Computed values

HSE06 run on Ge4Si5C3 in P3m1, +0.8% biaxial strain in the (0001) plane finished: calculated band gap = 0.00 eV
PBEsol+D3(BJ) run on monoclinic C8H8BrNO2 in P21 finished: calculated band gap = 2.32 eV
HSE06 run on monoclinic KLiCd3O4 in Cm, using the KLiZn3O4 cell parameters finished: calculated band gap = 2.18 eV
LDA run on cubic ordered Zn0.25Hg0.75S in P-43m finished: calculated band gap = 0.00 eV
revTPSS run on tetragonal cesium tin tribromide, (001)-plane biaxial strain: +3% finished: calculated band gap = 0.82 eV
r2SCAN run on SnSiN2 in Ima2, at 5 GPa finished: calculated band gap = 0.60 eV
MN15 run on orthorhombic ordered Sr0.5Ca0.5Ag2GeS4 in P222 finished: calculated band gap = 3.04 eV
HSE06 run on tetragonal Pt4S in P-421c, external pressure of 10 GPa finished: calculated band gap = 0.00 eV
r2SCAN run on monoclinic FeCoPd4Si10 in C2/m finished: calculated band gap = 0.00 eV
HSE03 run on trigonal ordered Hf0.75Ti0.25Pd3 in P-3m1 finished: calculated band gap = 0.00 eV
LDA run on rhombohedral GaS (gallium monosulfide) in R-3m finished: calculated band gap = 1.44 eV; vs experiment: GaS (3-layer polytype, R-3m): band gap = 2.55 eV (film, room-temperature photoluminescence)
AM05 run on tetragonal VMn2Ge in P4/mmm finished: calculated band gap = 0.00 eV
PBEsol+DMFT run on tetragonal Ni3Bi in I4/mmm finished: calculated band gap = 0.00 eV
PBEsol run on tetragonal Cs2NaNbOBr5 in I4mm finished: calculated band gap = 0.00 eV
HSE06 run on cubic Ti6Tl2O in Fm-3m finished: calculated band gap = 0.20 eV
PBEsol run on tetragonal Pt3In in I4/mmm, +0.8% strain applied along the [110] axis finished: calculated band gap = 0.00 eV; vs experiment: unstrained Pt3In (Cu3Au type, Pm-3m): band gap = 0 eV (a metal, no gap)
HSE06 run on GaNbO4 in C2/m finished: calculated band gap = 5.22 eV
PBEsol run on Ag6AsPO8 in R3, -4.5% biaxial strain in the (10-10) plane, other dimensions held finished: calculated band gap = 0.36 eV
HSE06 run on cubic Cu3N (cuprous nitride) in Pm-3m finished: calculated band gap = 0.97 eV; vs experiment: optical gap = 1.92 eV (anti-ReO3, UV-vis absorption)
r²SCAN+D3(BJ) run on orthorhombic C4H6N2S2Sn in Pmmn finished: calculated band gap = 4.20 eV
HSE06 run on tetragonal CoPd2Zn in P4mm, (001) biaxial strain, ε_∥ = +1.5%, ε_⊥ = 0 finished: calculated band gap = 0.00 eV
PBEsol run on Al3B3N3SbP2 in P31m, +1.5% biaxial strain in the (0001) plane, other dimensions held finished: calculated band gap = 0.42 eV
MN15-L run on trigonal Y2Se3 (yttrium sesquiselenide) in P-3m1 finished: calculated band gap = 1.53 eV
GW (G0W0@r²SCAN) run on rhombohedral MgBe4SSe4 in R3m, (10-10)-plane biaxial strain: +3% finished: calculated band gap = 3.21 eV
r²SCAN+D3(BJ) run on trigonal Hg2ZnSeTe2 in P3m1 finished: calculated band gap = 0.00 eV
r2SCAN run on trigonal LiRhSe2 in P-3m1, external pressure of 16 GPa finished: calculated band gap = 0.28 eV
LDA run on wurtzite cadmium(II) telluride in P63mc finished: calculated band gap = 0.69 eV; vs experiment: CdTe (wurtzite, P63mc): band gap = 1.53 eV (nanostructure, micro-photoluminescence)
r2SCAN run on cubic ordered Ge0.75Sn0.25 in Fm-3m finished: calculated band gap = 0.00 eV
LDA run on hexagonal WSe2 (tungsten(IV) selenide) in P-6m2 finished: calculated band gap = 1.05 eV; vs experiment: WSe2 (2H, P63/mmc): band gap = 1.2 eV (bulk, indirect)
HSE03 run on tetragonal Ti3Pd5 in P4/mmm finished: calculated band gap = 0.00 eV
rev-vdW-DF2 run on tetragonal C2HgN2 in I-42d, external pressure of 2 GPa finished: calculated band gap = 4.42 eV
PBEsol run on monoclinic InGeBi in Cm, using the InGeSb cell parameters finished: calculated band gap = 0.00 eV